Calculated properties

Task: estimate the hybrid DFT (HSE06) result for BaPd2Ga [R-3m, no. 166].
Answer: electronic DOS in a window of about ±0.2 eV centered on the Fermi energy 0.338 states/eV per atom and average vF 6.169 10⁵ m/s

Q: What does BEEF-vdW give for FeGaSi [C2/m, no. 12]?
A: The electronic DOS in a window of about ±0.2 eV centered on the Fermi energy is 0.585 states/eV per atom, the spin polarization near the Fermi level is -11.10 % and the highest spin magnetic moment among all atomic sites is 0.425 μ_B.

Q: What does v2-sregTM give for Cu5Zn2Ga [I4/mmm, no. 139] (+2.4% [110] uniaxial strain)?
A: The electronic DOS in a window of about ±0.2 eV centered on the Fermi energy is 0.275 states/eV per atom.

Task: estimate the DFT (PBEsol) result for inverse Heusler Mn2CoGe [F-43m, no. 216] (uniaxially strained by +3.6% along [110], zero transverse strain) (remark: doubtful).
Answer: electronic DOS in a window of about ±0.2 eV centered on the Fermi energy 0.840 states/eV per atom, average vF 1.232 10⁵ m/s, spin polarization near the Fermi level 95.28 %, highest spin magnetic moment among all atomic sites 2.729 μ_B, energy relative to the unstrained structure 15.84 meV atom⁻¹ and σ (uniaxial, tension positive) 12.01 GPa

Task: estimate the vdW-DF3-opt2 result for ZnHf4In5 [P4/mmm, no. 123].
Answer: electronic DOS in a window of about ±0.2 eV centered on the Fermi energy 0.553 states/eV per atom

Q: What does DFT (r2SCAN) give for Ta5Nb3 [P4/mmm] (+1.5% biaxial strain in the (001) plane, other dimensions held)?
A: The electronic DOS in a window of about ±0.2 eV centered on the Fermi energy is 1.434 states/eV per atom and the half-trace of the in-plane stress tensor (compression negative) is 6.207 GPa.

Q: What does DFT (r2SCAN) give for Zr6NiGa2 [P-62m]?
A: The electronic DOS in a window of about ±0.2 eV centered on the Fermi energy is 1.098 states/eV per atom.

Task: estimate the hybrid DFT (HSE06) result for Ga2AsTe [P63/mmc] (remark: doubtful).
Answer: electronic DOS in a window of about ±0.2 eV centered on the Fermi energy 0.295 states/eV per atom

Task: estimate the BLYP result for La4PdAg3 [Pmm2, no. 25].
Answer: electronic DOS in a window of about ±0.2 eV centered on the Fermi energy 1.028 states/eV per atom

Q: What does SCAN give for epsilon carbide (Fe3C) ((0001) biaxial strain, ε = -0.75%)?
A: The electronic DOS in a window of about ±0.2 eV centered on the Fermi energy is 0.522 states/eV per atom, the spin polarization near the Fermi level is -26.09 % and the highest spin magnetic moment among all atomic sites is 2.317 μ_B.

Task: estimate the SCAN result for TiNb4N5 [C2/m, no. 12].
Answer: electronic DOS in a window of about ±0.2 eV centered on the Fermi energy 0.409 states/eV per atom

Q: What does hybrid DFT (HSE06) give for Ti6CuTe2 [P-62m] (on the lattice of Zr6CuTe2)?
A: The electronic DOS in a window of about ±0.2 eV centered on the Fermi energy is 0.422 states/eV per atom.

Q: What does DFT (LDA) give for Ti4WMn5 [P4/mmm, no. 123]?
A: The electronic DOS in a window of about ±0.2 eV centered on the Fermi energy is 0.920 states/eV per atom and the highest spin magnetic moment among all atomic sites is 0.000 μ_B.

Task: estimate the DFT (PBEsol) result for NiPt3Te4 [Fmmm, no. 69] ((001) biaxial strain, ε = +2%).
Answer: electronic DOS in a window of about ±0.2 eV centered on the Fermi energy 0.160 states/eV per atom, energy relative to the unstrained structure 5.763 meV atom⁻¹ and half-trace of the in-plane stress tensor (compression negative) 1.914 GPa

Q: What does PBEsol+SOC give for MnIr2Sn [Fm-3m, no. 225]?
A: The electronic DOS in a window of about ±0.2 eV centered on the Fermi energy is 0.553 states/eV per atom, the highest spin magnetic moment among all atomic sites is 3.683 μ_B and the magnitude of the largest atomic orbital magnetic moment is 0.053 μ_B.

Task: estimate the optB86b-vdW result for TaV2Cr4Mo [Pmmm, no. 47].
Answer: electronic DOS in a window of about ±0.2 eV centered on the Fermi energy 0.672 states/eV per atom

Task: estimate the MGGAC result for Ti6Cd2P [P-62m].
Answer: electronic DOS in a window of about ±0.2 eV centered on the Fermi energy 1.091 states/eV per atom

Experiment gives unstrained Ni0.5Pt0.5 (alloy, Fm-3m) an ordered moment of 0.28 μB (for Ni, magnetic diffuse neutron scattering).
Task: estimate the DFT (LDA) result for PtNi [Pmmn] (+2% uniaxial strain along [001]).
Answer: electronic DOS in a window of about ±0.2 eV centered on the Fermi energy 1.741 states/eV per atom, average vF 2.357 10⁵ m/s, spin polarization near the Fermi level -38.47 %, highest spin magnetic moment among all atomic sites 0.620 μ_B, energy relative to the unstrained structure 2.962 meV atom⁻¹ and σ (uniaxial, tension positive) 2.951 GPa

Task: estimate the DFT (r2SCAN) result for YMn2Co2 [I4/mmm, no. 139] (same cell size and shape as YTi2Co2).
Answer: electronic DOS in a window of about ±0.2 eV centered on the Fermi energy 0.994 states/eV per atom, spin polarization near the Fermi level -51.34 % and highest spin magnetic moment among all atomic sites 3.438 μ_B

Q: What does DFT (r2SCAN) give for Pd3Ag2Bi [Cmmm, no. 65]?
A: The electronic DOS in a window of about ±0.2 eV centered on the Fermi energy is 0.387 states/eV per atom.

Task: estimate the MVS result for WC-type NbN (shear strain of +4.5% between the [11-20] and [1-100] directions).
Answer: electronic DOS in a window of about ±0.2 eV centered on the Fermi energy 0.061 states/eV per atom

Task: estimate the DFT (PBEsol) result for Nb6InGa [Pm-3, no. 200] (+1.2% [111] uniaxial strain) (remark: doubtful: the cells may differ in a second way, such as a distortion that only some of them made, so their differences needn't come from the stated change).
Answer: electronic DOS in a window of about ±0.2 eV centered on the Fermi energy 1.351 states/eV per atom and energy relative to the unstrained structure -0.494 meV atom⁻¹

Task: estimate the TPSS result for NbTi2O6 [P-31m].
Answer: electronic DOS in a window of about ±0.2 eV centered on the Fermi energy 0.584 states/eV per atom, spin polarization near the Fermi level 53.02 % and highest spin magnetic moment among all atomic sites 0.275 μ_B

Task: estimate the DFT (LDA) result for Sr4In3Al [Pmm2, no. 25] (shear strain of +3.6% between the [100] and [001] directions).
Answer: electronic DOS in a window of about ±0.2 eV centered on the Fermi energy 0.632 states/eV per atom, energy relative to the unstrained structure 1.096 meV atom⁻¹ and shear stress 0.283 GPa